First-principles data

According to MACE-MPA-0 (machine-learned potential), MnFe<sub>5</sub>Ni<sub>6</sub> (P4/mmm, #123) ((001) biaxial strain, ε = -2%) has a volume of 11.2 A^3/atom.

According to r²SCAN, Si<sub>2</sub>GeN<sub>4</sub> (P2<sub>1</sub>/m, #11) has a hole conductivity effective mass (directional harmonic mean) of 1.125 m_e.

At the PBE level, ZrO<sub>2</sub> (C2/m, #12) shows a volume of 15.1 A^3/atom. As measured, ZrO2 (P21/c) has a volume of 11.70 Å³/atom (diffraction).

According to PBE, GeBi<sub>2</sub>Te<sub>4</sub> (I-4m2, #119) has a formation energy of -0.06 eV/atom. Experiment gives GeBi2Te4 (alloy, R-3m) a formation enthalpy of -114 kJ/mol (quantitative DTA).